| Compound | Space group | Case | experiment | Method | Remark | Result |
|---|---|---|---|---|---|---|
| ordered In$_{0.5}$Al$_{0.5}$N | P4/mmm, no. 123 | - | - | PW91 | - | volume 11.0 Å³ per atom |
| AlTa2C3 | Cmcm | - | - | LDA | - | volume 10.3 Å³ per atom |
| ordered Zr$_{0.5}$Ti$_{0.5}$Si$_{2}$ | F222, no. 22 | under biaxial strain of +0.8% in the (010) plane | - | PET-OMat-S (machine-learned potential) | - | energy relative to the unstrained cell 2.173 meV/atom; mean in-plane stress, positive in tension 2.708 GPa |
| Zn$_{4}$GeSiO$_{8}$ | I$\bar{4}$, no. 82 | [110] axis strained uniaxially by +2% | - | PBE | - | volume 12.2 Å³ per atom |
| 2H-TaS$_{2}$ | P6$_{3}$/mmc, no. 194 | external pressure of 3 GPa | TaS2 (P63/mmc) at ambient pressure: volume = 19.18 Å³/atom (diffraction) | optB88-vdW | - | volume 18.7 Å³ per atom |
| In$_{2}$O$_{3}$ | P$\bar{4}$m2, no. 115 | - | In2O3 (Ia-3): formation enthalpy = -221.3 kcal/mol (298 K) | SevenNet-0 (machine-learned potential) | - | formation energy -1.32 eV per atom |
| ScLuO3 | R3 | - | - | MACE-MPA-0 (machine-learned potential) | - | bulk modulus 163 GPa |
| MnCo3 | Pm-3m | - | - | PBEsol | doubtful | volume 9.9 Å³ per atom |
| MoO$_{2}$ | - | two-dimensional (2D) nanosheet | - | HSE06 | - | electron affinity 5.73 eV |
| natrite (Na$_{2}$CO$_{3}$) | - | - | - | HSE06@PBE | - | theoretical band gap 6.00 eV |
| beta-quartz GeO$_{2}$ | - | external pressure of 12 GPa | GeO2 (P42/mnm) at ambient pressure: volume = 9.26 Å³/atom (diffraction) | rigid-ion Morse (force field) | doubtful: it relaxed to a cell whose proportions differ from the given one's by over 8% | volume 15.6 Å³ per atom |
| ferroelectric orthorhombic HfO$_{2}$ | - | - | - | r2SCAN+rVV10 | doubtful: it includes the strain energy of another functional's geometry | energy relative to the fluorite structure -57.08 meV/atom |
| famatinite Ga$_{0.75}$Al$_{0.25}$As | - | - | - | r²SCAN | - | lattice constant a 5.670 Å; lattice constant c 11.34 Å; density 4.882 g/cm³; mean distance to the nearest neighbour 2.454 Å; shortest distance from As to its first shell of neighbours 2.453 Å; longest distance from As to its first shell of neighbours 2.456 Å |
| Ni$_{3}$Co$_{6}$GdAs$_{5}$ | P6$_{3}$/mmc, no. 194 | - | - | PBE+U | - | formation energy -0.30 eV per atom |
| rhombohedral AlRuBi$_2$O$_6$ | R3 | on the lattice of Bi2RuScO6 | - | rSCAN | - | magnetic moment 0.10 μB per atom |
| Sn$_{2}$Cd$_{2}$S$_{3}$Se | Cm, no. 8 | external pressure of 4 GPa | - | mBJ | - | theoretical smallest direct gap 1.057 eV |
| ScBi₂AlO₆ | P6̄m2, hexagonal | - | - | HSEsol | - | theoretical smallest direct gap 2.649 eV |
| Co$_{12}$WNbTa$_{2}$ | I4/mmm, no. 139 | under biaxial strain of +0.8% in the (001) plane | - | rev-vdW-DF2 | - | density of states within about 0.4 eV of the Fermi level 0.977 states/eV per atom |
| Bi$_{2}$Sn$_{3}$ | Pn$\bar{3}$m, no. 224 | - | - | PBE | - | density 6.579 g/cm³; mean distance to the nearest neighbour 3.166 Å; lattice constant a 7.311 Å; mean distance from the Sn site to its 4 nearest neighbours 3.166 Å |
| NbLi$_{2}$SbO$_{6}$ | R3, no. 146 | - | - | PBE | doubtful | electron effective mass 0.78 electron masses |
| GaAl$_{4}$InN$_{6}$ | P3m1, no. 156 | - | - | PBE | - | theoretical smallest direct gap 1.576 eV |
| rock-salt VN | - | - | - | LDA | - | density of states within about 0.2 eV of the Fermi level 0.866 states/eV per atom; mean Fermi velocity 4.325 10⁵ m/s |
| Mn$_{2}$OS | P$\bar{4}$m2, no. 115 | - | - | PBEsol | - | volume 14.6 Å³ per atom |
| willemite-II Si3N4 | I-43d | - | Si3N4 (amorphous): band gap = 5.0 eV (stoichiometric) | HSE06@PBE | - | theoretical band gap 5.50 eV |
| GeSi$_{2}$N$_{4}$ | Pm, no. 6 | under biaxial strain of -1.2% in the (100) plane | - | PBEsol | doubtful | electron effective mass 0.86 electron masses |
| ε-CoSi | - | under uniaxial strain of -3% in the [001] direction, other dimensions fixed | - | PBEsol | - | mean distance to the nearest neighbour 2.270 Å; shortest distance from Si to its first shell of neighbours 2.270 Å; longest distance from Si to its first shell of neighbours 2.719 Å |
| MoTe2 | P21/m | -0.5% uniaxial strain along [010] | - | LDA | - | density of states within about 0.4 eV of the Fermi level 0.359 states/eV per atom |
| MoSeTe | P$\bar{3}$m1, no. 164 | under biaxial strain of +2.4% in the (0001) plane | - | GLLB-SC | - | hole mass (harmonic mean over directions) 0.895 m_e |
| CoPd2Si6 | Immm | - | - | PBE | - | lowest optical phonon at the zone centre (negative if imaginary) 89.41 cm⁻¹ |
| ordered Sn$_{0.75}$Ge$_{0.25}$Se | - | two-dimensional (2D) nanosheet | - | PBEsol | doubtful: it includes the strain energy of another functional's geometry | formation energy -0.10 eV per atom |
| Ni$_{7}$ZrSi$_{8}$ | Amm2, no. 38 | at the lattice parameters of ZrTi$_{7}$Si$_{8}$ | - | PBEsol | - | density of states within about 0.4 eV of the Fermi level 0.547 states/eV per atom |
| wurtzite AlSb | P6$_{3}$mc, no. 186 | under biaxial strain of -1.2% in the (11$\bar{2}$0) plane | - | PBEsol | - | energy relative to the unstrained cell 2.886 meV/atom; mean in-plane stress, positive in tension -1.305 GPa |